Crystal, Symmetry, Case, observed, Theory, Result
SmInS3, #26, -, -, r2SCAN meta-GGA, highest principal lattice thermal conductivity (LTC) at room temperature from an r2SCAN phonon BTE calculation 4.00 W/m·K
GaAl3P4, #215, -, -, r2SCAN meta-GGA, "highest principal lattice thermal conductivity (LTC) at room temperature from an r2SCAN phonon BTE calculation 48.99 W/m·K; κ_L(isotopically pure)/κ_L(natural) − 1 (r2SCAN, 300 K) 2.66 %"
MgZn2O3, #36, temperature: 300, -, r2SCAN meta-GGA, "highest principal lattice thermal conductivity (LTC) at room temperature from an r2SCAN phonon BTE calculation 30.10 W/m·K; lattice contribution to the thermal conductivity at room temperature (directional average, single isotope per element, r2SCAN + BTE) 27.72 W/m·K; Γ_4ph/Γ_total of heat-carrying phonons at room temperature (r2SCAN, BTE) 6.6 %; MFP below which phonons contribute 50% of κ_lat at room temperature (r²SCAN, BTE) 134.8 nm; a-axis lattice thermal conductivity at room temperature (r2SCAN, phonon BTE) 23.52 W/m·K; lattice thermal conductivity along the b axis at room temperature (BTE, r2SCAN) 24.61 W/m·K"
Ag2MgSiSe4, #82, -, -, r²SCAN+rVV10, highest principal lattice thermal conductivity (LTC) at room temperature from an r2SCAN phonon BTE calculation 0.46 W/m·K
La2ZnPdO6, #14, -, -, r2SCAN meta-GGA, highest principal lattice thermal conductivity (LTC) at room temperature from an r2SCAN phonon BTE calculation 4.30 W/m·K
scheelite LuVO4, -, "temperature: 300, grain: 20", "LuVO4 (zircon type, I41/amd): thermal conductivity 9.77 W/(m K) (along c)", r2SCAN meta-GGA, "highest principal lattice thermal conductivity (LTC) at room temperature from an r2SCAN phonon BTE calculation 6.73 W/m·K; lattice contribution to the thermal conductivity at room temperature (directional average, single isotope per element, r2SCAN + BTE) 6.30 W/m·K; Γ_4ph/Γ_total of heat-carrying phonons at room temperature (r2SCAN, BTE) 2.8 %; MFP below which phonons contribute 50% of κ_lat at room temperature (r²SCAN, BTE) 34.3 nm; a-axis lattice thermal conductivity at room temperature (r2SCAN, phonon BTE) 6.73 W/m·K; lattice thermal conductivity along the b axis at room temperature (BTE, r2SCAN) 6.73 W/m·K"
Sc2SeS2, #71, -, -, r2SCAN meta-GGA, "highest principal lattice thermal conductivity (LTC) at room temperature from an r2SCAN phonon BTE calculation 12.50 W/m·K; lattice contribution to the thermal conductivity at room temperature (directional average, single isotope per element, r2SCAN + BTE) 9.98 W/m·K; Γ_4ph/Γ_total of heat-carrying phonons at room temperature (r2SCAN, BTE) 13.8 %; MFP below which phonons contribute 50% of κ_lat at room temperature (r²SCAN, BTE) 35.7 nm; a-axis lattice thermal conductivity at room temperature (r2SCAN, phonon BTE) 12.50 W/m·K; lattice thermal conductivity along the b axis at room temperature (BTE, r2SCAN) 9.71 W/m·K"
BaZnOSe, #186, -, -, r2SCAN meta-GGA, "highest principal lattice thermal conductivity (LTC) at room temperature from an r2SCAN phonon BTE calculation 3.83 W/m·K; κ_L(isotopically pure)/κ_L(natural) − 1 (r2SCAN, 300 K) 1.2 %"
ScGaO3, #12, temperature: 300, -, r2SCAN meta-GGA, "highest principal lattice thermal conductivity (LTC) at room temperature from an r2SCAN phonon BTE calculation 32.86 W/m·K; lattice contribution to the thermal conductivity at room temperature (directional average, single isotope per element, r2SCAN + BTE) 22.68 W/m·K; Γ_4ph/Γ_total of heat-carrying phonons at room temperature (r2SCAN, BTE) 3.7 %; MFP below which phonons contribute 50% of κ_lat at room temperature (r²SCAN, BTE) 68.6 nm; a-axis lattice thermal conductivity at room temperature (r2SCAN, phonon BTE) 16.16 W/m·K; lattice thermal conductivity along the b axis at room temperature (BTE, r2SCAN) 32.86 W/m·K"
LaSbO4, #14, -, -, r2SCAN meta-GGA, highest principal lattice thermal conductivity (LTC) at room temperature from an r2SCAN phonon BTE calculation 5.27 W/m·K
ZnTe, -, temperature: 300, thermal conductivity 18 W/(m K) (300 K), r²SCAN+rVV10, "highest principal lattice thermal conductivity (LTC) at room temperature from an r2SCAN phonon BTE calculation 20.56 W/m·K; lattice contribution to the thermal conductivity at room temperature (directional average, single isotope per element, r2SCAN + BTE) 21.50 W/m·K; 4-phonon to total scattering rate ratio τ_4ph⁻¹/τ_tot⁻¹ for heat-carrying modes at room temperature (r2SCAN with dispersion correction) 26.8 %; MFP below which phonons contribute 50% of κ_lat at room temperature (r²SCAN, BTE) 457.7 nm; a-axis lattice thermal conductivity at room temperature (r2SCAN, phonon BTE) 20.56 W/m·K; lattice thermal conductivity along the b axis at room temperature (BTE, r2SCAN) 20.56 W/m·K"
RbAgHfTe3, P21/m, -, -, r2SCAN meta-GGA, highest principal lattice thermal conductivity (LTC) at room temperature from an r2SCAN phonon BTE calculation 1.43 W/m·K; ratio of polycrystalline to single-crystal lattice thermal conductivity for 50 nm grains at room temperature in r2SCAN 65.5 %